We ran LDA on IrV2 in I4/mmm and found that its cell volume per atom is 12.9 Å³/atom.
When ZrGe in Pnma is calculated with MACE-MPA-0 (machine-learned potential), the cell volume per atom is 18.9 Å³/atom.
When Pt3V2 in Immm (under 4.5 GPa) is calculated with PET-OMAD-S (machine-learned potential), the cell volume per atom is 13.8 Å³/atom.
When Al2CaSb in P4/mmm is calculated with optPBE-vdW (remark: doubtful), the mean magnitude of the group velocity on the Fermi surface is 6.735 10⁵ m/s.
We ran r2SCAN on TaNb10 in C2/m and found that its cell volume per atom is 18.0 Å³/atom.
We ran rev-vdW-DF2 on AsOFCl2 in P2_1/c (under 2 GPa) (remark: doubtful) and found that its mh* (harmonic average over directions) is 6.219 mₑ.
We ran r2SCAN on MnLi2Cl4 in I-42m (↑↑↓ spin order) and found that its theoretical Eg is 4.64 eV.
When PtMn3 in Pm-3m is calculated with LDA (remark: not the ground state), the DOS near EF (about ±0.2 eV) is 1.495 states/eV per atom, the mean magnitude of the group velocity on the Fermi surface is 3.061 10⁵ m/s, the spin polarization near EF is 8.29 % and the maximum atom-resolved spin moment is 0.273 μB. When it is measured, the ordered moment is 3 μB (for Mn, give or take 0.3, at 77 K, by neutron diffraction, on a powder).